formula & symmetry & system & method & remark & volume [Å³/atom] & experiment \\
\hline
TaTi$_3$ & I4/mmm, No. 139 & - & rSCAN & - & 17 & - \\
CsRbAgSb & Ama2, No. 40 & - & PET-OMAD-S (machine-learned potential) & - & 38 & - \\
KTlPb$_2$Br$_6$ & R3, No. 146 & - & r2SCAN+rVV10 & - & 37 & - \\
GaAl$_6$P$_4$As$_3$ & R3m, No. 160 & - & LDA & - & 21 & - \\
Mg2ZnN2 & I4/mmm & +2% uniaxial strain along [100] & PBEsol & - & 12 & - \\
Ti$_3$Au & P4/mmm, No. 123 & +1% biaxial strain in the (001) plane & PBEsol & - & 17 & unstrained Ti3Au (Pm-3m): volume 17.83 Å³/atom (diffraction) \\
CdZn4Se4Te & R3m & at 0.5 GPa & CHGNet 0.3.0 (machine-learned potential) & - & 25 & - \\
LaYCN$_2$O$_2$ & P3m1, No. 156 & at 10 GPa & r2SCAN & - & 14 & - \\
CdTe & P3m1, No. 156 & - & r2SCAN & - & 35 & CdTe (F-43m): volume 34.01 Å³/atom (diffraction) \\
Sc$_4$InAl & P$\bar{6}$m2, No. 187 & - & PBEsol & - & 22 & - \\
Sc$_3$CuO$_6$ & P$\bar{1}$, No. 2 & - & LDA & - & 10 & - \\
Ra$_2$Ba$_3$SrSe$_6$ & Cm, No. 8 & - & PBEsol & doubtful: it relaxed to a cell whose proportions differ from the given one's by over 8% & 35 & - \\